With mBEEF, we obtain for CuAl2-type NiTa$_{2}$ [I4/mcm] a N(E) within ~0.2 eV of E$_{F}$ of 0.976 states/eV per atom.

With DFT-r2SCAN, we obtain for a Ga atom occupying a Zn lattice site ($\mathrm{Ga_{Zn}}$) (next to 10 Zn) in intermetallic MgNiZn$_{11}$ [P$\bar{1}$] (1-in-22 replacement) a ΔE$_{sub}$ of 0.32 eV.

Calculations on the (100) face of intermetallic La$_{3}$Bi$_{7}$ [Cmmm] (d$_{slab}$ = 9.7 Å) with PET-MAD-S 1.6 (machine-learned potential) yield a specific surface energy of 0.39 J/m2.

With DFT-HSE06, we obtain for the (111) face of Mg$_{6}$Si$_{2}$N [Fm$\bar{3}$m] (d$_{slab}$ = 14.6 Å) a computed bandgap energy of 0.00 eV.

Calculations on the neutral Cr vacancy ($\mathrm{V_{Cr}}$) in chromium ruthenium silicide (CrRu$_{5}$Si$_{4}$) [P4/mmm] (40-atom cell, chemical potentials of the pure elements) with PET-OMat-S (machine-learned potential) (remark: not the ground state) yield a ΔE$_{f}$ of 1.04 eV.

With DFT-HSE06, we obtain for strontium platinum indium germanide (Sr$_{2}$Pt$_{3}$InGe$_{4}$) [P$\bar{4}$m2] a N(E) within ~0.4 eV of E$_{F}$ of 0.336 states/eV per atom.

With DFT-PBEsol, we obtain for magnesium bismuth oxide (MgBi$_{4}$O$_{8}$) [P$\bar{1}$] a G$_{VRH}$ of 41.79 GPa, a Hill-averaged Young's modulus of 108.1 GPa and a VRH Poisson's ratio of 0.293.

With HISS+SOC, we obtain for the (010) face of GaIn$_{4}$P$_{4}$Sb [Imm2] (d$_{slab}$ = 8.4 Å) (remark: doubtful: it includes the strain energy of another functional's geometry) a specific surface energy of 0.66 J/m2.

With PET-MAD-S 1.6 (machine-learned potential), we obtain for Ag$_{5}$F$_{4}$Br [I4/m] an elastic stiffness coefficient c$_{11}$ of 77.63 GPa, an elastic stiffness coefficient c$_{12}$ of 68.55 GPa, an elastic stiffness coefficient c$_{13}$ of 35.90 GPa, an elastic stiffness coefficient c$_{33}$ of 78.02 GPa and an elastic stiffness coefficient c$_{44}$ of -4.82 GPa.

With DFT-PBEsol, we obtain for a two-dimensional (2D) nanosheet of TiHf$_{3}$S$_{4}$Se$_{4}$ an IP of 5.59 eV.

Calculations on intermetallic Pd$_{2}$CuSn [Fm$\bar{3}$m] with DFT-r2SCAN yield a N(E) within ~0.4 eV of E$_{F}$ of 0.393 states/eV per atom.

With optPBE-vdW, we obtain for intermetallic CrFe$_{2}$Al [F$\bar{4}$3m] (remark: doubtful) an average volume per atom of 12.1 A^3/atom.

Calculations on orthorhombic perovskite TiMgO$_{3}$ [Pnma] with DFT-r2SCAN yield an average volume per atom of 9.8 A^3/atom. Experimentally, TiMgO3 (R-3) has a volume of 10.25 Å³/atom (diffraction).

Calculations on titanium platinum telluride (TiPtTe$_{4}$) [P$\bar{3}$m1] with mBEEF yield a N(E) within ~0.4 eV of E$_{F}$ of 0.466 states/eV per atom.

Calculations on the (010) face of Ga$_{3}$InP$_{2}$As$_{2}$ [Cm] (d$_{slab}$ = 8.0 Å) with BLYP+D3 (remark: doubtful: it includes the strain energy of another functional's geometry) yield a specific surface energy of 0.82 J/m2.

Calculations on the (010) face of ZrRb$_{2}$Cl$_{4}$Br$_{2}$ [C2/m] (d$_{slab}$ = 7.2 Å) with optPBE-vdW yield a computed bandgap energy of 3.36 eV. Measurements on bulk ZrRb2Cl4Br2 (alloy, Fm-3m) find an optical gap of 3.78 eV (optical band gap).

With BEEF-vdW, we obtain for Pb$_{6}$S$_{2}$Te$_{3}$Se [C2] (remark: doubtful: it includes the strain energy of another functional's geometry) a mixing energy relative to Pb$_{3}$SSe$_{2}$ and Pb$_{3}$STe$_{2}$ in the C2/m structure of 5.819 meV/atom.

With DFT-PBEsol, we obtain for the (110) face of intermetallic Cu$_{2}$Al$_{5}$ [I4/mmm] (d$_{slab}$ = 9.9 Å) a computed bandgap energy of 0.00 eV.

Calculations on a Pd atom occupying an Al lattice site ($\mathrm{Pd_{Al}}$) (site 3 of 3) in intermetallic RuAl$_{6}$ [Cmcm] (1-in-24 replacement) with vdW-DF-C09 yield a N(E) within ~0.4 eV of E$_{F}$ of 0.273 states/eV per atom.

Calculations on the neutral Te vacancy ($\mathrm{V_{Te}}$) (site 2 of 5) in a sheet of hafnium telluride (HfTe$_{5}$) (Hf-rich case, periodic cell with 30 atoms) with PET-OMAD-S (machine-learned potential) yield a ΔE$_{f}$ of 0.23 eV.

With DFT-HSE06, we obtain for Lu2Te3 [Fddd] a computed bandgap energy of 1.26 eV.

With MACE-MPA-0 (machine-learned potential), we obtain for intermetallic Mn$_{5}$Co$_{2}$ [C2/c] a bulk modulus B$_{0}$ of 191 GPa.

With DFT (LDA), we obtain for titanium tantalum carbide (TiTaC$_{2}$) [I4$_{1}$/amd] a N(E) within ~0.4 eV of E$_{F}$ of 0.286 states/eV per atom.

With DFT-PBEsol, we obtain for the (11$\bar{2}$0) face of intermetallic Co$_{5}$NiCu [R3m] (d$_{slab}$ = 3.7 Å) a N(E) within ~0.2 eV of E$_{F}$ of 1.291 states/eV per atom, a degree of spin polarisation around E$_{F}$ of -76.65 % and a maximum local spin moment of 1.919 μ_B.

Calculations on S substituting for O in NaPdO6I [P312] (5.56% S) with r2SCANh yield a computed maximum bandgap in the neighbourhood of the Fermi energy of 2.246 eV and a computed gap between the highest occupied and lowest unoccupied levels of 2.246 eV.

With DFT-r2SCAN, we obtain for ytterbium nickel phosphide (YbNi$_{2}$P$_{2}$) [I4/mmm] (remark: doubtful) a N(E) within ~0.2 eV of E$_{F}$ of 0.785 states/eV per atom.

With DFT-HSE06, we obtain for the (111) surface of Pd6Ag2B [Fm-3m] (4.6 Å film) a computed bandgap energy of 0.00 eV.

With HSE12s, we obtain for the (0001) face of tin bromide (SnBr$_{2}$) [P6$_{3}$/m] (d$_{slab}$ = 8.8 Å) a computed bandgap energy of 3.65 eV. Experiment gives bulk SnBr2 (Pnma) a band gap of 3.4 eV (powder, 300 K, diffuse reflectance).

With DFT-PBEsol, we obtain for the (100) face of NaBGeO$_{4}$ [I$\bar{4}$] (d$_{slab}$ = 4.8 Å) an EA of 1.59 eV.

Calculations on strontium zinc fluoride (SrZn$_{2}$F$_{6}$) [C2/m] with r2SCAN+SOC yield an average volume per atom of 14.6 A^3/atom.

With r2SCAN+rVV10, we obtain for a Fe atom occupying a Sn lattice site ($\mathrm{Fe_{Sn}}$) in ilmenite-type SnCaO$_{3}$ (1-in-8 replacement) a ΔE$_{sub}$ of 2.33 eV.

Calculations on the (101) face of hafnium tantalum germanide (HfTaGe) [P4/nmm] (d$_{slab}$ = 10.2 Å) with r2SCAN+SOC (remark: doubtful: it includes the strain energy of another functional's geometry) yield a specific surface energy of 2.86 J/m2.